At the r²SCAN level, Sc2InN3 (P-3m1, #164) ((10-10)-plane biaxial strain: +2%) (remark: doubtful) shows an electron effective mass of 0.60 m_e.

According to GGA-PBE, ordered Sn0.5Si0.5Se2 (Fmm2, #42) has a density of 3.700 g/cm³, a mean distance to the nearest neighbour of 2.389 Å, a lattice constant a of 15.93 Å, a lattice constant b of 16.06 Å, a lattice constant c of 6.494 Å and a mean distance from the Se site to its first shell of neighbours of 2.400 Å.

According to PET-OMAD-S (machine-learned potential), SiGe (Imm2) (-2.25% biaxial strain in the (100) plane) has an energy relative to the unstrained cell of 10.91 meV/atom and a mean in-plane stress, positive in tension of -3.603 GPa.

In experiments on Nb2O5 (C2/c), the volume is 11.91 Å³/atom (diffraction). According to GGA-PBEsol, diniobium pentoxide (Nb2O5) (P2/m, #10) has a volume of 13.7 Å³/atom.

In experiments on CuBr (F-43m), the volume is 23.09 Å³/atom (diffraction). According to BLYP, γ-copper monobromide (F-43m, #216) has a volume of 26.1 Å³/atom.

According to PET-MAD-S 1.6 (machine-learned potential), magnesium silicon arsenide (MgSiAs2) (Pna21, #33) has a volume of 23.6 Å³/atom.

At the GGA-PBEsol level, SrAl2HfO6 (R32, #155) (pressurized to 16 GPa) shows an electron effective mass of 0.79 m_e.

At the DFT-LDA level, Mn2PtZn (P4mm, #99) (remark: not the ground state; doubtful: it includes the strain energy of another functional's geometry) shows a formation energy of 0.16 eV/atom.

At the r2SCAN+rVV10 level, hafnium silicon telluride (HfSiTe) (P4/nmm, #129) shows a density of states within about 0.2 eV of the Fermi level of 0.215 states/eV per atom.

According to GGA-PBEsol, ordered W0.5Mo0.5Co3 (P-6m2, #187) (+3.6% [1-100]/[0001] shear strain) has a density of states within about 0.2 eV of the Fermi level of 0.795 states/eV per atom, a spin polarisation near the Fermi level of -6.06 %, a largest spin moment on one atom of 0.304 μB, an energy relative to the unstrained cell of 5.992 meV/atom and a shear stress of 4.739 GPa.

At the optB88-vdW level, Ag2GeS3 (Cc, #9) (remark: doubtful: the gap is so narrow that the bands may be inverted) shows an electron effective mass of 0.09 m_e.

At the PBE+D3(BJ) level, WMoS3Se (P3m1, #156) ((0001)-plane biaxial strain: -1%) shows a volume of 17.6 Å³/atom.

At the GGA-PBE level, Ta2NbRu3 (P4/mmm, #123) shows a density of states within about 0.2 eV of the Fermi level of 0.760 states/eV per atom.

According to r²SCAN, Hf2SnSiO8 (I-4m2, #119) ((001)-plane biaxial strain: -1%) has a strain normal to the (001) plane of 0.672 %.

At the GGA-PBEsol level, NbMo3O8 (C222) (remark: doubtful: the run may have ended in a false, metastable or unconverged electronic or spin state) shows a formation energy of -1.93 eV/atom.

According to PBE0, SiSSe (P3m1, #156) (lattice fixed to that of GeSSe) has a theoretical band gap of 2.10 eV.